| Compound | Symmetry | System | Functional | Remark | Result | experimental value |
|---|---|---|---|---|---|---|
| MoSe2 | - | P-for-Se substitution in a sheet, 12.5% P substitution | DFT-PBEsol | - | z_max − z_min of the atomic positions 3.377 Å; mean distance between the dopant and its 3 nearest neighbours 2.383 Å; ΔA_atom/A_atom 0.053 % | - |
| MgO | Fm-3m, no. 225 | - | DFT-PBEsol | - | lattice parameter along the a axis 4.216 Å; mass per unit volume 3.571 g/cm³; avg. NN distance r_NN 2.108 Å; smallest interatomic separation 2.108 Å | a = 4.21 Å (powder, X-ray diffraction), density = 3.58 g/cm³ (magnesia) |
| triclinic CaGe2O5 | - | neutral Ge vacancy (site 3 of 3), vs. pure elements, 32 atoms/cell | DFT (r2SCAN) | - | defect formation energy 11.9 eV | - |
| ordered Ta0.8Nb0.2C | I4/mmm, no. 139 | - | SevenNet-l3i5 (machine-learned potential) | - | K_0 320 GPa | - |
| ordered RuGe0.75Si0.25 | R3, no. 146 | neutral Si vacancy, 32-atom supercell | DFT-PBEsol | - | average nearest-neighbor outward relaxation at the defect site 0.031 Å; largest host-atom relaxation distance 0.121 Å | - |
| VAlBi (0001) | P3_112, no. 151 | 12.1 Å thick | DFT-PBE | doubtful | calculated electronic band gap 0.0 eV | - |
| Hf2CN (100) | C2/m, no. 12 | 9.7 Å thick | SevenNet-l3i5 (machine-learned potential) | - | surface energy 2.7 J/m2 | - |
| GeSb | Fm-3m, no. 225 | - | MS2 | - | density of states N(E) averaged over approximately E_F ± 0.2 eV 0.483 states/eV per atom; mean Fermi speed 14.70 10⁵ m/s | - |